DFT results

## LaSiTe3 (space group P21/c)
r2SCAN+rVV10 results
G: 18.8 GPa
Young's modulus: 48.7 GPa
Poisson's ratio: 0.29
volumetric mass density: 5.69 g/cm³
B: 38.3 GPa
A^U: 0.68

## Na3Sc2SbTe6 (space group C2/m)
r2SCAN+rVV10 results
electron m* at 14° relative to the a–b plane normal: 1.2 m_0
m_e* at 14° from a: 1.7 m_0
electron effective mass m_e* along the b direction: 2.4 m_0

## Rb2TmBiS4 (space group P2/m)
r2SCAN+rVV10 results
remark: 4f levels left out
calculated band gap: 2.40 eV

## dicobalt nitride (Co2N) (space group P-31m)
DFT-r2SCAN results
occupation n_3d per Co atom: 7.7
normalized first moment of the occupied Co 3d projected density of states about E_F: -2.32 eV
occupation n_2p per N atom: 4.2
normalized first moment of the occupied N 2p projected density of states about E_F: -7.17 eV

## LiZn4As3 (space group R-3m)
DFT-r2SCAN results
formation energy from the elements: -0.34 eV per atom

## ScCoRuAl (space group F-43m)
DFT-r2SCAN results
net magnetization: 0.00 μB per atom

## huntite-type terbium ferroborate
r2SCAN+U shifted to the HSE06 gap results
remark: 4f levels left out
direct absorption edge (α = 1 μm⁻¹): 3.89 eV
calculated absorption onset energy minus bandgap: 0.11 eV
direct absorption edge (α = 10 μm⁻¹): 4.19 eV
α at 589 nm (direct transitions only): 0.00 per μm
ideal solar conversion efficiency of a 0.5 micron thick PV cell without phonon-assisted absorption: 0.1 %

## MnCrS4 (space group P2/m)
r2SCAN+rVV10 results
average partial charge on manganese by Bader partitioning: 1.31 e
average partial charge on chromium by Bader partitioning: 1.39 e
average partial charge on sulfur by Bader partitioning: -0.67 e

## C6H6N2OS2 (space group P21)
r2SCAN+rVV10 results
G: 4.8 GPa
Young's modulus: 13.0 GPa
Poisson's ratio: 0.34
volumetric mass density: 1.64 g/cm³
B: 13.1 GPa
A^U: 2.9

## Ca3ScPd4 (space group P4/mmm)
DFT-r2SCAN results
resistivity–mean free path product along the worst axis: 18.5 ×10⁻¹⁶ Ω m²

## Ti2Ni2Sn (space group P4/mbm)
DFT-r2SCAN results
unscreened Drude ħω_p: 3.40 eV
smallest eigenvalue of the unscreened plasma frequency tensor: 2.21 eV
lowest plasmon energy ħω_pl: 16.13 eV
solar absorptance at zero transmittance: 41 %
daylight transmittance of a 10 nm film: 18 %
spectral extent of optical hyperbolicity: 0.07 eV

## L21 Co2HfGa
DFT-r2SCAN results
net magnetization: 0.00 μB per atom
measured: saturation moment per atom 0.15 μB

## CaCuAl (space group P-62m)
DFT-r2SCAN results
average partial charge on calcium by Bader partitioning: 1.31 e
average partial charge on copper by Bader partitioning: -1.47 e
average partial charge on aluminum by Bader partitioning: 0.17 e

## KVO2(SeO4)·3H2O (space group P21)
DFT-HSE06 results
calculated lowest direct bandgap: 4.60 eV
bandgap calculated with spin–orbit coupling (SOC): 4.59 eV

## Sr2Ni4Sn3Ge (space group P-4m2)
DFT-r2SCAN results
absorption cross section per unit volume of a small sphere in water from 400 to 700 nm: 29 μm²/μm³
absorption cross section per unit volume of a small sphere in water from 700 to 1350 nm: 6.0 μm²/μm³

## MnRhIr2 (space group I4/mmm)
DFT-r2SCAN results
N(E_F): 1.03 per eV per atom